{"compound": "H2InCl5", "space_group": "#1", "system": "on the lattice of H2GaCl5", "method": "DFT-LDA", "computed smallest direct gap [eV]": 3.365}
{"compound": "HfOCl2", "space_group": "#160", "system": "at 0.5 GPa", "method": "rev-vdW-DF2", "computed smallest direct gap [eV]": 2.856}
{"compound": "cinnabar (mercury(II) sulfide)", "space_group": "#154", "method": "HSE06+D3", "remark": "doubtful: two programs disagree under rev-vdW-DF2", "computed smallest direct gap [eV]": 2.615, "lab value": "band gap 2.27 eV (roughly, an optical gap, at an unstated temperature)"}
{"compound": "Sc6S2OSe6", "space_group": "Imm2", "system": "-2.4% biaxial strain in the (001) plane", "method": "HSE", "computed smallest direct gap [eV]": 3.342, "energy relative to the unstrained cell [meV/atom]": 2.896, "mean in-plane stress, positive in tension [GPa]": -0.685}
{"compound": "PbTiAs2O8", "space_group": "#12", "system": "+1.5% biaxial strain in the (010) plane", "method": "LC-ωPBE", "computed smallest direct gap [eV]": 9.622}
{"compound": "AsN9", "space_group": "R-3", "system": "on the lattice of SbN9", "method": "DSH", "computed smallest direct gap [eV]": 6.081}
{"compound": "Y4SiO8", "space_group": "#12", "system": "at 1.5 GPa", "method": "HSE06@PBE", "computed smallest direct gap [eV]": 5.325}
{"compound": "Hf2SiGeO8", "space_group": "Cmmm", "method": "DD-RSH-CAM", "computed smallest direct gap [eV]": 4.603}
{"compound": "SnAsS3", "space_group": "#148", "system": "on the lattice of SnPS3", "method": "HSE", "computed smallest direct gap [eV]": 1.482}
{"compound": "ordered BiSbSe1.5Te1.5", "space_group": "#160", "method": "rev-vdW-DF2", "remark": "doubtful: the gap is so narrow that the bands may be crossed or inverted", "computed smallest direct gap [eV]": 0.027}
{"compound": "ordered Mg0.5Cd0.5Cl", "space_group": "#12", "method": "HISS", "computed smallest direct gap [eV]": 1.275, "hole mass (harmonic mean over directions) [m_e]": 0.269}
{"compound": "Ca2HgO3 (calcium mercury oxide)", "space_group": "#164", "method": "DD-PBE0", "computed smallest direct gap [eV]": 3.082}